Computed values

[PBE] VNbO5 in Cm, #8: calculated energy gap = 1.61 eV
[HSE06@PBE] ZnMg5S6 in C2/m, #12, +2% uniaxial strain along [100]: calculated energy gap = 2.77 eV
[PBE] cubic strontium fluoride in Fm-3m, #225: calculated energy gap = 6.78 eV
[LDA] antiferrodistortive ETO, -1.2% biaxial strain in the (001) plane: calculated energy gap = 0.00 eV
[HSE06] alpha-quartz SiO2 in P3221: calculated energy gap = 8.02 eV; vs lab value: optical gap = 9.65 eV (low-loss EELS onset)
[GW (G0W0 from PBE)] zinc-blende tin carbide in F-43m, #216, at 12 GPa: calculated energy gap = 1.53 eV
[HSE06] cubic barium tin oxide in Pm-3m, #221: calculated energy gap = 2.13 eV; vs lab value: band gap = 3.0 eV (cubic perovskite, indirect, approximate)
[PBEsol] InSc3YN5 in Cm, #8, +2% biaxial strain in the (010) plane: calculated energy gap = 0.61 eV